Calculated properties

## NbRh, (101) film, about 11 Å thick, with V for the outermost Nb
DFT (PBEsol) results
average nearest-neighbor distance: 2.608 Å
distance between the outermost atomic planes: 8.827 Å
separation between a replacement atom and the closest atom in the rest of the thin film: 2.516 Å

## HfVGe in P4/nmm, (100) surface, 11.0 Å film
r2SCAN meta-GGA results
average nearest-neighbor distance: 2.604 Å
vertical distance between the film's topmost and bottommost nuclei: 9.446 Å
separation of the closest pair of atoms: 2.518 Å

## hexagonal NiCoAs in P-62m, (10-10) surface plane, 15.6-Å-thick slab
r2SCAN meta-GGA results
average nearest-neighbor distance: 2.292 Å
vertical distance between the film's topmost and bottommost nuclei: 14.09 Å
separation of the closest pair of atoms: 2.233 Å

## L1₂-ordered AgPd3, (111) surface plane, 9.0-Å-thick slab
r2SCAN meta-GGA results
average nearest-neighbor distance: 2.772 Å
vertical distance between the film's topmost and bottommost nuclei: 7.014 Å
separation of the closest pair of atoms: 2.766 Å

## Sn2PdMg2, film with its surfaces parallel to the (101) planes, thickness ≈ 9 Å, indices referred to the ordered cell, Zn substituted for the outermost Mg
DFT (PBEsol) results
average nearest-neighbor distance: 2.675 Å
distance between the outermost atomic planes: 7.770 Å
separation between a replacement atom and the closest atom in the rest of the thin film: 2.626 Å

## tetragonal Ti2Sr2AsSbOF2 in I4mm, (100) surface plane, 8.1-Å-thick slab
r2SCAN meta-GGA results
average nearest-neighbor distance: 2.319 Å
vertical distance between the film's topmost and bottommost nuclei: 6.664 Å
separation of the closest pair of atoms: 1.924 Å

## tetragonal Ag3Hf in P4/nmm, (100) surface plane, 4.8-Å-thick slab
r2SCAN meta-GGA results
average nearest-neighbor distance: 2.853 Å
vertical distance between the film's topmost and bottommost nuclei: 3.751 Å
separation of the closest pair of atoms: 2.818 Å

## monoclinic Zn2Ca3As4 in C2/m, (010) surface plane, 4.1-Å-thick slab
r2SCAN meta-GGA results
average nearest-neighbor distance: 2.572 Å
vertical distance between the film's topmost and bottommost nuclei: 2.315 Å
separation of the closest pair of atoms: 2.416 Å

## cubic AuPdLaCa in F-43m, (110) surface plane, 10.2-Å-thick slab
r2SCAN meta-GGA results
average nearest-neighbor distance: 2.941 Å
vertical distance between the film's topmost and bottommost nuclei: 7.922 Å
separation of the closest pair of atoms: 2.873 Å

## TaCuGe in Pnma, (001) surface, 7.4 Å film
r2SCAN meta-GGA results
average nearest-neighbor distance: 2.506 Å
vertical distance between the film's topmost and bottommost nuclei: 6.256 Å
separation of the closest pair of atoms: 2.410 Å

## Pd2CuAl in I4/mmm, (100) surface, 6.0 Å film
r2SCAN meta-GGA results
average nearest-neighbor distance: 2.558 Å
vertical distance between the film's topmost and bottommost nuclei: 4.091 Å
separation of the closest pair of atoms: 2.541 Å

## monoclinic CoMo2W2 in Cm, (010) surface plane, 7.8-Å-thick slab
r2SCAN meta-GGA results
average nearest-neighbor distance: 2.569 Å
vertical distance between the film's topmost and bottommost nuclei: 6.122 Å
separation of the closest pair of atoms: 2.526 Å

## orthorhombic Rh2Zr in Pnma, (100) surface plane, 5.5-Å-thick slab
DFT (PBEsol) results
average nearest-neighbor distance: 2.623 Å
vertical distance between the film's topmost and bottommost nuclei: 4.094 Å
separation of the closest pair of atoms: 2.528 Å

## Pd4SrSi4, film with its surfaces parallel to the (100) planes, thickness ≈ 8 Å, indices referred to the ordered cell, Cu substituted for the outermost Pd
DFT (PBEsol) results
average nearest-neighbor distance: 2.452 Å
distance between the outermost atomic planes: 7.074 Å
separation between a replacement atom and the closest atom in the rest of the thin film: 2.306 Å

## rhombohedral Ni2PdCo in R3m, (11-20) surface plane, 5.1-Å-thick slab
DFT (PBEsol) results
average nearest-neighbor distance: 2.391 Å
vertical distance between the film's topmost and bottommost nuclei: 4.165 Å
separation of the closest pair of atoms: 2.300 Å

## Nb4Mo in I4/m, (101) surface, 8.8 Å film
r2SCAN meta-GGA results
average nearest-neighbor distance: 2.654 Å
vertical distance between the film's topmost and bottommost nuclei: 7.868 Å
separation of the closest pair of atoms: 2.541 Å

## orthorhombic IrRu3 in Imm2, (100) surface plane, 6.8-Å-thick slab
r2SCAN meta-GGA results
average nearest-neighbor distance: 2.568 Å
vertical distance between the film's topmost and bottommost nuclei: 5.180 Å
separation of the closest pair of atoms: 2.548 Å

## Mn3Rh in Pm-3m, (111) surface, 4.1 Å film
DFT (PBEsol) results
average nearest-neighbor distance: 2.296 Å
vertical distance between the film's topmost and bottommost nuclei: 2.048 Å
separation of the closest pair of atoms: 2.251 Å

## Sc6C2Bi3 in I4/mmm, (101) surface, 8.7 Å film
r2SCAN meta-GGA results
average nearest-neighbor distance: 2.397 Å
vertical distance between the film's topmost and bottommost nuclei: 7.821 Å
separation of the closest pair of atoms: 2.061 Å

## Ti4MnRh3 in P4/mmm, (110) surface, 4.2 Å film
r2SCAN meta-GGA results
average nearest-neighbor distance: 2.474 Å
vertical distance between the film's topmost and bottommost nuclei: 2.217 Å
separation of the closest pair of atoms: 2.379 Å

## RbAu3Se2 in P-3m1
HSE06 hybrid DFT results
remark: doubtful: two programs disagree under PBEsol
average nearest-neighbor distance: 2.677 Å
cell parameter a: 6.253 Å
experimental value: a = 6.112 Å (single crystal, single-crystal diffraction)

## orthorhombic NiNaO2 in Pmmn, (100) surface plane, 4.2-Å-thick slab
r2SCAN meta-GGA results
average nearest-neighbor distance: 1.962 Å
vertical distance between the film's topmost and bottommost nuclei: 3.098 Å
separation of the closest pair of atoms: 1.782 Å

## Sc5Pt4Sn in P4/mmm, (110) surface, 9.2 Å film
r2SCAN meta-GGA results
average nearest-neighbor distance: 2.781 Å
vertical distance between the film's topmost and bottommost nuclei: 7.186 Å
separation of the closest pair of atoms: 2.628 Å

## rhombohedral SnPb4S4Te in R3m, (11-20) surface plane, 8.5-Å-thick slab
r2SCAN meta-GGA results
average nearest-neighbor distance: 2.745 Å
vertical distance between the film's topmost and bottommost nuclei: 6.991 Å
separation of the closest pair of atoms: 2.626 Å

## Ti4VFe5 in P4/mmm, (101) surface, 11.4 Å film
r2SCAN meta-GGA results
remark: doubtful
average nearest-neighbor distance: 2.522 Å
vertical distance between the film's topmost and bottommost nuclei: 10.99 Å
separation of the closest pair of atoms: 2.459 Å

## ScMo5 in C2/m, (100) surface, 9.6 Å film
r2SCAN meta-GGA results
average nearest-neighbor distance: 2.572 Å
vertical distance between the film's topmost and bottommost nuclei: 8.042 Å
separation of the closest pair of atoms: 2.276 Å

## Hf3TiBi4 in Pmmn, sheet, 2 layers
r2SCAN+D3(BJ) results
average nearest-neighbor distance: 2.980 Å
distance between the outermost atomic planes: 12.44 Å
average interlayer distance d: 7.727 Å

## monoclinic ZnHg4CdS6 in Cm, (010) surface plane, 18.4-Å-thick slab
HSE06 hybrid DFT results
average nearest-neighbor distance: 2.453 Å
vertical distance between the film's topmost and bottommost nuclei: 16.93 Å
separation of the closest pair of atoms: 2.331 Å

## hexagonal SnRhLa in P-62m, (10-10) surface plane, 6.4-Å-thick slab
r2SCAN meta-GGA results
average nearest-neighbor distance: 2.802 Å
vertical distance between the film's topmost and bottommost nuclei: 5.075 Å
separation of the closest pair of atoms: 2.662 Å

## hexagonal RbFr2Sb in P63/mmc, (0001) surface plane, 6.0-Å-thick slab
HSE06 hybrid DFT results
average nearest-neighbor distance: 3.983 Å
vertical distance between the film's topmost and bottommost nuclei: 4.222 Å
separation of the closest pair of atoms: 3.745 Å

## Fe4Co5 in I4/mmm, (110) surface, 11.9 Å film
r2SCAN meta-GGA results
average nearest-neighbor distance: 2.418 Å
vertical distance between the film's topmost and bottommost nuclei: 10.04 Å
separation of the closest pair of atoms: 2.385 Å

## tetragonal Al2Ru in I4/mmm, (001) surface plane, 16.8-Å-thick slab
r2SCAN meta-GGA results
average nearest-neighbor distance: 2.576 Å
vertical distance between the film's topmost and bottommost nuclei: 15.23 Å
separation of the closest pair of atoms: 2.564 Å